When a sheet of Al5InTe3Se3 (+1% biaxial strain in its plane) is calculated with r²SCAN, the computed Eg is 1.95 eV. When MnCl2 (space group C2/m) (+1% uniaxial strain along [100]) is calculated with rev-vdW-DF2, the a is 6.370 Å, the length of lattice vector b is 3.638 Å, the cell length c is 5.757 Å, the mass density is 3.132 g/cm³, the mean nearest-neighbour (NN) spacing is 2.520 Å and the smallest first-neighbour distance of chlorine is 2.520 Å. When unstrained MnCl2 (scacchite, R-3m) is measured, the density is 2.98 g/cm³ (specific gravity). We ran PBEsol on Pb3ZrTi2O9 (space group P4mm) (+3% biaxial strain in the (001) plane, other dimensions held) and found that its computed Eg (direct) is 2.007 eV. We ran PBE on cubic ZrSrO3 (space group No. 221) and found that its volume per atom is 14.5 Å³ per atom. Measurements on ZrSrO3 (Pnma) find a volume of 13.79 Å³/atom (diffraction). We ran LDA on Sn4InAu3 (space group No. 164) (-0.75% biaxial strain parallel to (11-20)) and found that its electronic density of states near the Fermi level (within about 0.4 eV) is 0.403 states/eV per atom, its energy difference ΔE with respect to the unstrained lattice is 0.498 meV/atom and its avg. in-plane stress (+ = tension) is -0.433 GPa. We ran PBEsol on BaCaPb2O6 (space group P4/mmm) (remark: doubtful) and found that its electronic density of states near the Fermi level (within about 0.2 eV) is 0.116 states/eV per atom. We ran PBE+D3(BJ) on Mg2PI (space group No. 156) (remark: without LO-TO splitting) and found that its highest optical phonon frequency at Γ is 411 cm⁻¹. When rutile-type ZrO2 (-2.25% biaxial strain parallel to (001)) is calculated with PBEsol, the computed Eg is 3.63 eV. Experiment gives unstrained ZrO2 (phase not stated) a band gap of 5.7 eV (approximate).